Simulation summary

## intermetallic Mo5NbRh2 (P-4m2)
PET-OMAD-S (machine-learned potential) results
elastic modulus C44: 60.45 GPa
polycrystalline Poisson's ratio ν (Hill average): 0.345
longitudinal sound velocity vl (polycrystalline): 5.836 km s⁻¹
transverse sound velocity vt of the polycrystalline aggregate: 2.841 km s⁻¹
elastic-constant Debye temperature TD: 383.5 K

## Mo3PtGeSi3 (P4mm)
PET-MAD-S 1.6 (machine-learned potential) results
elastic modulus C44: 65.68 GPa
polycrystalline Poisson's ratio ν (Hill average): 0.359
longitudinal sound velocity vl (polycrystalline): 5.514 km s⁻¹
transverse sound velocity vt of the polycrystalline aggregate: 2.588 km s⁻¹
elastic-constant Debye temperature TD: 359.1 K

## intermetallic RuAl2 (I4/mmm)
DFT-r2SCAN results
elastic modulus C44: 183.6 GPa
polycrystalline Poisson's ratio ν (Hill average): 0.202
longitudinal sound velocity vl (polycrystalline): 7.662 km s⁻¹
transverse sound velocity vt of the polycrystalline aggregate: 4.681 km s⁻¹
elastic-constant Debye temperature TD: 643.0 K
experimental value: RuAl2 (orthorhombic TiSi2 type, Fddd): Debye temperature 520 K (ceramic, from elastic constants, ultrasonic pulse echo)

## tellurium(VI) oxide (R-3c), at 4 gigapascals
DFT-r2SCAN results
elastic modulus C44: 195.1 GPa
polycrystalline Poisson's ratio ν (Hill average): 0.151
longitudinal sound velocity vl (polycrystalline): 6.734 km s⁻¹
transverse sound velocity vt of the polycrystalline aggregate: 4.318 km s⁻¹
elastic-constant Debye temperature TD: 633.2 K

## Ti2CO (I4_1/amd)
SevenNet-0 (machine-learned potential) results
elastic modulus C44: 79.86 GPa
polycrystalline Poisson's ratio ν (Hill average): 0.243
longitudinal sound velocity vl (polycrystalline): 7.896 km s⁻¹
transverse sound velocity vt of the polycrystalline aggregate: 4.601 km s⁻¹
elastic-constant Debye temperature TD: 706.6 K

## zinc titanium nitride (P3m1)
DFT-PBEsol results
elastic modulus C44: 45.69 GPa

## intermetallic WAu6Sn (P4/mmm)
PET-OMat-S (machine-learned potential) results
elastic modulus C44: 18.35 GPa
polycrystalline Poisson's ratio ν (Hill average): 0.454
longitudinal sound velocity vl (polycrystalline): 2.910 km s⁻¹
transverse sound velocity vt of the polycrystalline aggregate: 0.843 km s⁻¹
elastic-constant Debye temperature TD: 108.2 K

## Ta2TiIr (Fm-3m)
rVV10 results
elastic modulus C44: 78.54 GPa
polycrystalline Poisson's ratio ν (Hill average): 0.336
longitudinal sound velocity vl (polycrystalline): 4.637 km s⁻¹
transverse sound velocity vt of the polycrystalline aggregate: 2.306 km s⁻¹
elastic-constant Debye temperature TD: 301.3 K

## MgScGe2 (magnesium scandium germanide) (P4/mmm)
MACE-MPA-0 (machine-learned potential) results
elastic modulus C44: 27.17 GPa
polycrystalline Poisson's ratio ν (Hill average): 0.341
longitudinal sound velocity vl (polycrystalline): 4.664 km s⁻¹
transverse sound velocity vt of the polycrystalline aggregate: 2.289 km s⁻¹
elastic-constant Debye temperature TD: 288.7 K

## CrNi4 (I4/m)
PET-OMat-S (machine-learned potential) results
elastic modulus C44: 148.9 GPa
highest Γ-point phonon frequency of the simulation cell: 283.2 1/cm
polycrystalline Poisson's ratio ν (Hill average): 0.284
longitudinal sound velocity vl (polycrystalline): 6.255 km s⁻¹
transverse sound velocity vt of the polycrystalline aggregate: 3.434 km s⁻¹
elastic-constant Debye temperature TD: 515.8 K

## intermetallic CaZrPt2 (P4/mmm)
SevenNet-l3i5 (machine-learned potential) results
elastic modulus C44: 29.01 GPa
polycrystalline Poisson's ratio ν (Hill average): 0.356
longitudinal sound velocity vl (polycrystalline): 3.733 km s⁻¹
transverse sound velocity vt of the polycrystalline aggregate: 1.763 km s⁻¹
elastic-constant Debye temperature TD: 215.3 K

## Na2SiSO6 (R3)
SevenNet-0 (machine-learned potential) results
elastic modulus C44: 36.37 GPa
polycrystalline Poisson's ratio ν (Hill average): 0.277
longitudinal sound velocity vl (polycrystalline): 7.533 km s⁻¹
transverse sound velocity vt of the polycrystalline aggregate: 4.184 km s⁻¹
elastic-constant Debye temperature TD: 643.1 K

## intermetallic HfIrCu2 (P4/mmm)
PET-OMAD-S (machine-learned potential) results
elastic modulus C44: 80.50 GPa
polycrystalline Poisson's ratio ν (Hill average): 0.322
longitudinal sound velocity vl (polycrystalline): 4.381 km s⁻¹
transverse sound velocity vt of the polycrystalline aggregate: 2.245 km s⁻¹
elastic-constant Debye temperature TD: 308.9 K

## wurtzite carborundum, initially wurtzite
PET-OMAD-S (machine-learned potential) results
elastic modulus C44: 155.6 GPa
energy difference ΔE with respect to the P63mc phase: 2.89 meV atom⁻¹
polycrystalline Poisson's ratio ν (Hill average): 0.161
estimated Vickers hardness (empirical correlation): 28.11 GPa
longitudinal sound velocity vl (polycrystalline): 11.97 km s⁻¹
transverse sound velocity vt of the polycrystalline aggregate: 7.610 km s⁻¹
experimental value: SiC (alpha, P63mc): Poisson's ratio 0.14 (ceramic, 298 K, hot-pressed); SiC (phase not stated): Knoop hardness 2480 kgf/mm² (100 g load), longitudinal speed of sound 11.94 km/s (typical polycrystalline ceramic, density 3.16 g/cm3), transverse speed of sound 7485 m/s, or 7.485 km/s (ceramic)

## intermetallic PtPb2 (Fm-3m)
DFT-HSE06 results
elastic modulus C44: 12.62 GPa
polycrystalline Poisson's ratio ν (Hill average): 0.394
longitudinal sound velocity vl (polycrystalline): 2.798 km s⁻¹
transverse sound velocity vt of the polycrystalline aggregate: 1.169 km s⁻¹
elastic-constant Debye temperature TD: 133.8 K

## Nb3AlCN (P-3m1)
PET-OMAD-S (machine-learned potential) results
elastic modulus C44: 140.5 GPa
polycrystalline Poisson's ratio ν (Hill average): 0.269
longitudinal sound velocity vl (polycrystalline): 6.887 km s⁻¹
transverse sound velocity vt of the polycrystalline aggregate: 3.871 km s⁻¹
elastic-constant Debye temperature TD: 544.8 K

## intermetallic Pt2MgGa (P4/mmm)
PET-OMAD-S (machine-learned potential) results
elastic modulus C44: 68.06 GPa
polycrystalline Poisson's ratio ν (Hill average): 0.334
longitudinal sound velocity vl (polycrystalline): 4.071 km s⁻¹
transverse sound velocity vt of the polycrystalline aggregate: 2.034 km s⁻¹
elastic-constant Debye temperature TD: 275.5 K

## B7N4P3 (I-4m2)
PET-OMat-S (machine-learned potential) results
elastic modulus C44: 229.0 GPa
polycrystalline Poisson's ratio ν (Hill average): 0.164
estimated Vickers hardness (empirical correlation): 31.25 GPa
longitudinal sound velocity vl (polycrystalline): 12.57 km s⁻¹
transverse sound velocity vt of the polycrystalline aggregate: 7.969 km s⁻¹
elastic-constant Debye temperature TD: 1295 K

## CdGaAsS (R3m)
MACE-MPA-0 (machine-learned potential) results
elastic modulus C44: 20.16 GPa
polycrystalline Poisson's ratio ν (Hill average): 0.330
longitudinal sound velocity vl (polycrystalline): 4.163 km s⁻¹
transverse sound velocity vt of the polycrystalline aggregate: 2.097 km s⁻¹
elastic-constant Debye temperature TD: 239.0 K

## In5PAs4 (I-4m2)
DFT (LDA) results
elastic modulus C44: 38.40 GPa
polycrystalline Poisson's ratio ν (Hill average): 0.297
estimated Vickers hardness (empirical correlation): 4.367 GPa
longitudinal sound velocity vl (polycrystalline): 4.246 km s⁻¹
transverse sound velocity vt of the polycrystalline aggregate: 2.283 km s⁻¹
elastic-constant Debye temperature TD: 252.7 K

## intermetallic ZrNbMn2 (P4/mmm)
PET-OMat-S (machine-learned potential) results
elastic modulus C44: 41.40 GPa
polycrystalline Poisson's ratio ν (Hill average): 0.334
longitudinal sound velocity vl (polycrystalline): 5.559 km s⁻¹
transverse sound velocity vt of the polycrystalline aggregate: 2.774 km s⁻¹
elastic-constant Debye temperature TD: 373.8 K

## intermetallic Al5Ni (P4/mmm)
PET-OMat-S (machine-learned potential) results
elastic modulus C44: 15.81 GPa
polycrystalline Poisson's ratio ν (Hill average): 0.375
longitudinal sound velocity vl (polycrystalline): 5.879 km s⁻¹
transverse sound velocity vt of the polycrystalline aggregate: 2.631 km s⁻¹
elastic-constant Debye temperature TD: 358.9 K

## Ag3NO3S (R3c)
PBE0+SOC results
elastic modulus C44: 15.73 GPa
highest Γ-point phonon frequency of the simulation cell: 1072 1/cm
polycrystalline Poisson's ratio ν (Hill average): 0.313
longitudinal sound velocity vl (polycrystalline): 2.681 km s⁻¹
transverse sound velocity vt of the polycrystalline aggregate: 1.400 km s⁻¹
elastic-constant Debye temperature TD: 189.4 K

## Sc2InY3N6 (scandium indium yttrium nitride) (P-3m1)
PET-OMAD-S+D3(BJ) (machine-learned potential) results
elastic modulus C44: 112.0 GPa
polycrystalline Poisson's ratio ν (Hill average): 0.234
longitudinal sound velocity vl (polycrystalline): 7.496 km s⁻¹
transverse sound velocity vt of the polycrystalline aggregate: 4.419 km s⁻¹
elastic-constant Debye temperature TD: 626.3 K

## intermetallic TiPtRhZn (I-4m2)
MACE-MPA-0 (machine-learned potential) results
elastic modulus C44: 90.19 GPa
polycrystalline Poisson's ratio ν (Hill average): 0.324
longitudinal sound velocity vl (polycrystalline): 5.065 km s⁻¹
transverse sound velocity vt of the polycrystalline aggregate: 2.583 km s⁻¹
elastic-constant Debye temperature TD: 352.2 K

## intermetallic NbPt2 (I4/mmm)
PET-MAD-S 1.6 (machine-learned potential) results
elastic modulus C44: 80.69 GPa
polycrystalline Poisson's ratio ν (Hill average): 0.408

## Zn3S2Te (P3m1)
PET-OMat-S+D3(BJ) (machine-learned potential) results
elastic modulus C44: 21.80 GPa
polycrystalline Poisson's ratio ν (Hill average): 0.309
longitudinal sound velocity vl (polycrystalline): 4.516 km s⁻¹
transverse sound velocity vt of the polycrystalline aggregate: 2.374 km s⁻¹
elastic-constant Debye temperature TD: 281.2 K

## RuPtAgAl (F-43m)
DFT-PBEsol results
elastic modulus C44: 93.75 GPa
polycrystalline Poisson's ratio ν (Hill average): 0.376
longitudinal sound velocity vl (polycrystalline): 4.785 km s⁻¹
transverse sound velocity vt of the polycrystalline aggregate: 2.132 km s⁻¹
elastic-constant Debye temperature TD: 293.1 K

## intermetallic MgTiPtCu (F-43m)
DFT-HSE06 results
elastic modulus C44: 82.97 GPa
polycrystalline Poisson's ratio ν (Hill average): 0.333
longitudinal sound velocity vl (polycrystalline): 4.798 km s⁻¹
transverse sound velocity vt of the polycrystalline aggregate: 2.401 km s⁻¹
elastic-constant Debye temperature TD: 324.6 K

## BaCuP (I41md)
PET-OMat-S (machine-learned potential) results
elastic modulus C44: 25.61 GPa
polycrystalline Poisson's ratio ν (Hill average): 0.283
longitudinal sound velocity vl (polycrystalline): 4.244 km s⁻¹
transverse sound velocity vt of the polycrystalline aggregate: 2.333 km s⁻¹
elastic-constant Debye temperature TD: 269.9 K

## RbCsZn2P2 (rubidium cesium zinc phosphide) (P-3m1)
SevenNet-0 (machine-learned potential) results
elastic modulus C44: 10.70 GPa
polycrystalline Poisson's ratio ν (Hill average): 0.278
longitudinal sound velocity vl (polycrystalline): 3.540 km s⁻¹
transverse sound velocity vt of the polycrystalline aggregate: 1.963 km s⁻¹
elastic-constant Debye temperature TD: 215.4 K

## intermetallic CuTaAl6 (P4/mmm)
PET-MAD-S 1.6 (machine-learned potential) results
elastic modulus C44: 35.90 GPa
polycrystalline Poisson's ratio ν (Hill average): 0.299
longitudinal sound velocity vl (polycrystalline): 5.791 km s⁻¹
transverse sound velocity vt of the polycrystalline aggregate: 3.103 km s⁻¹
elastic-constant Debye temperature TD: 417.4 K